When low cristobalite (silica) (+1% biaxial strain in the (001) plane) is calculated with DFT (PBEsol), the cell volume per atom is 15.3 Å3/atom. Measurements on unstrained SiO2 (P41212) find a volume of 14.36 Å³/atom (301 K, diffraction). When AgCuO2 (space group Pmna, #53) is calculated with rMS-RPBEl, the density of states within about 0.2 eV of the Fermi energy is 0.478 states/eV per atom. When La2GaAl2Ge (space group P-6m2, #187) (-0.5% biaxial strain in the (0001) plane) is calculated with HSE06 hybrid DFT, the lowest ω_opt(Γ) (< 0 if imaginary) is 22.66 cm-1. We ran PET-OMAD-S (machine-learned potential) on CdZn4S3Te2 (space group R3m, #160) and found that its cell volume per atom is 23.7 Å3/atom. When CsCl-type rhodium aluminide (-1% biaxial strain in the (110) plane) is calculated with r2SCAN+rVV10, the theoretical energy band gap is 0.00 eV. When CuPbGeAs3 (space group P1, #1) is calculated with r2SCAN+rVV10 (remark: doubtful: it includes the strain energy of another functional's geometry), the heat of formation is 0.01 eV/atom. We ran HSE06 hybrid DFT on Ba2PdH4 (space group I4/mmm, #139) and found that its heat of formation is -0.62 eV/atom. We ran r2SCAN meta-GGA on CdZn2Te3 (space group Cc) (+0.75% biaxial strain in the (001) plane) and found that its theoretical direct band gap is 1.429 eV. We ran HSE06 hybrid DFT on AuBiOTe (space group Cmme, #67) (at 1.5 GPa) and found that its theoretical direct band gap is 0.557 eV. We ran r2SCAN meta-GGA on Cs2GeCl5Br (space group I4mm, #107) (+0.8% uniaxial strain along [110]) (remark: without LO-TO splitting) and found that its maximum zone-center phonon frequency (no LO-TO splitting) is 297 cm-1. When CaHgO2 (space group P63/mmc) is calculated with r2SCAN+D3(BJ)-ATM, the theoretical direct band gap is 2.840 eV. When BaSrCa3Te5 (space group Cm) is calculated with DFT (PBEsol) (remark: doubtful), the conduction-band effective mass is 0.35 m_e. We ran r2SCAN meta-GGA on MgCdO2 (space group I-42d, #122) (remark: without LO-TO splitting) and found that its maximum zone-center phonon frequency (no LO-TO splitting) is 558 cm-1. When Ba2TiSnSe6 (space group Fm-3m) is calculated with DFT (PBEsol), the K0 is 54 GPa. We ran HSE06 hybrid DFT on VSnO4 (space group Cmmm, #65) and found that its maximum local spin moment is 0.876 Bohr magnetons. We ran DFT-LDA on Ta4W2Ti3 (space group P-3m1, #164) (on the lattice of Ta4W2Mo3) and found that its theoretical energy band gap is 0.00 eV. We ran HSE06+D3(BJ) on HfZrPt2S6Se2 (space group Cm, #8) and found that its heat of formation is -1.17 eV/atom. When SbSeS (space group Cm, #8) is calculated with r2SCAN+D3(BJ), the orientationally averaged effective hole mass (harmonic average) is 0.534 m_e and the highest Gamma-point phonon wavenumber of the calculated cell is 374.6 cm-1. We ran PBEsol+D3 on LaFI2 (space group P63/mmc, #194) and found that its heat of formation is -2.76 eV/atom. When Ag3Au3H4F2 (space group Cm, #8) is calculated with r2SCAN meta-GGA, the theoretical energy band gap is 0.99 eV. When PbSb2O6-type strontium metaantimonate is calculated with WC, the heat of formation is -1.97 eV/atom. We ran r2SCAN+SOC on Rb2KTlBr4 (space group P2/m, #10) and found that its theoretical direct band gap is 3.934 eV. When SrHg2In2 (space group I4/mmm) is calculated with r2SCAN meta-GGA, the density of states within about 0.2 eV of the Fermi energy is 0.355 states/eV per atom. We ran HISS on K2SCl6 (space group C2/m, #12) and found that its cell volume per atom is 26.0 Å3/atom. We ran r2SCAN+SOC on LaAgIn2 (space group R3m, #160) (on the lattice of SrAgIn2) and found that its density of states within about 0.2 eV of the Fermi energy is 0.676 states/eV per atom and its average Fermi velocity is 3.669 10⁵ m/s. When tungsten diarsenide (space group C2/m, #12) (+1% uniaxial strain along [010]) is calculated with DFT (PBEsol) (remark: without LO-TO splitting), the maximum zone-center phonon frequency (no LO-TO splitting) is 295 cm-1. We ran HSE06 hybrid DFT on CsKSb2STe2Se (space group P1, #1) and found that its highest Gamma-point phonon wavenumber of the calculated cell is 354.2 cm-1 and its energy of mixing ΔE_mix (reference states: K2Sb2STe2Se and Cs2Sb2STe2Se, both in space group P1) is -4.553 meV per atom. We ran MACE-MPA-0 (machine-learned potential) on BaBeGeO4 (space group Cm, #8) and found that its lowest ω_opt(Γ) (< 0 if imaginary) is -29.40 cm-1. We ran BEEF-vdW on In4AlP4Sb (space group Imm2, #44) and found that its theoretical energy band gap is 0.33 eV. We ran vdW-DF3-opt2 on NaCdPTe4 (space group I-4, #82) and found that its cell volume per atom is 36.6 Å3/atom. We ran MACE-MPA-0 (machine-learned potential) on Al4P3As (space group P-4m2, #115) and found that its lowest ω_opt(Γ) (< 0 if imaginary) is 104.5 cm-1. We ran optB88-vdW on HgMnSSe (space group Cm, #8) (remark: not the ground state) and found that its theoretical energy band gap is 0.00 eV.